Calculated properties

- Zn2Ga3AlO8 in R-3m, (0001) plane strained biaxially by +1.5%: PBEsol (remark: without LO-TO splitting) top zone-centre optical mode 678 1/cm
- La3YS4 in Cmmm: PBEsol (remark: without LO-TO splitting) top zone-centre optical mode 286 1/cm
- CdRh2Al in Fm-3m, lattice parameters set to CdRh2In values: HSE06 (remark: without LO-TO splitting) top zone-centre optical mode 196 1/cm
- B5P3Sb2 in R3m, (0001) plane strained biaxially by +3%: PBEsol (remark: without LO-TO splitting) top zone-centre optical mode 774 1/cm
- In2Al2NP3 in Amm2, (001) plane strained biaxially by -4.5%: r²SCAN (remark: without LO-TO splitting) top zone-centre optical mode 606 1/cm
- Cs2BiOF5 in I4mm: PBEsol (remark: without LO-TO splitting) top zone-centre optical mode 671 1/cm
- Cd2Si2BiAs3 in C2: PBEsol (remark: without LO-TO splitting) top zone-centre optical mode 362 1/cm
- Mg4Pt3AuGa2 in C2, (001) plane strained biaxially by +3%: PBEsol (remark: without LO-TO splitting) top zone-centre optical mode 279 1/cm
- Sc2TeSe3 in P-4m2: SevenNet-0 (machine-learned potential) (remark: without LO-TO splitting) top zone-centre optical mode 180 1/cm
- MgZn3Se2Te2 in P3m1, (0001) in-plane biaxial strain of -3.6%, no out-of-plane cell relaxation: PBEsol (remark: without LO-TO splitting) top zone-centre optical mode 336 1/cm
- VGe2 in I4/mmm: AM05 (remark: without LO-TO splitting) top zone-centre optical mode 248 1/cm
- Ti2SiGe3 in P3m1: PET-MAD-S 1.6 (machine-learned potential) (remark: doubtful: it relaxed to a cell whose proportions differ from the given one's by over 8%; without LO-TO splitting) top zone-centre optical mode 354 1/cm
- MgTl2Se4 in R-3m, on the lattice of MgIn2Se4: rVV10 (remark: without LO-TO splitting) top zone-centre optical mode 238 1/cm
- MoSi2-type Ti2Pd in I4/mmm, -1.5% biaxial strain in the (100) plane: r²SCAN (remark: without LO-TO splitting) top zone-centre optical mode 326 1/cm
- CoRu3 in C2/m: HSE12s (remark: without LO-TO splitting) top zone-centre optical mode 244 1/cm
- AcAgOS in P4/nmm, lattice parameters set to AcAgOSe values: MACE-MPA-0+D3(BJ) (machine-learned potential) (remark: without LO-TO splitting) top zone-centre optical mode 444 1/cm
- ZnCu7 in Fm-3m: PET-OMat-S (machine-learned potential) (remark: without LO-TO splitting) top zone-centre optical mode 244 1/cm
- BaMg3La2 in P4/mmm: PET-OMAD-S (machine-learned potential) (remark: without LO-TO splitting) top zone-centre optical mode 193 1/cm
- Ga2Al2As3Sb in Amm2: GFN1-xTB (tight binding) (remark: without LO-TO splitting) top zone-centre optical mode 336 1/cm
- Li2CdGeS3Se in Cm: SevenNet-0 (machine-learned potential) (remark: without LO-TO splitting) top zone-centre optical mode 347 1/cm
- InGa3P2Sb2 in Pm, -1.5% uniaxial strain along [100]: SevenNet-l3i5 (machine-learned potential) (remark: without LO-TO splitting) top zone-centre optical mode 311 1/cm
- monoclinic Y2O3 in C2/m, +2.25% uniaxial strain along [100]: r²SCAN (remark: without LO-TO splitting) top zone-centre optical mode 607 1/cm [expt.: unstrained Y2O3 (Ia-3): highest zone-centre phonon = 592 cm⁻¹ (powder, Raman)]
- CdZn2In2O6 in R3m, (11-20) plane strained biaxially by +3%: r²SCAN (remark: without LO-TO splitting) top zone-centre optical mode 697 1/cm
- Mg5OSe4 in I-4m2: MACE-MPA-0+D3(BJ) (machine-learned potential) (remark: without LO-TO splitting) top zone-centre optical mode 402 1/cm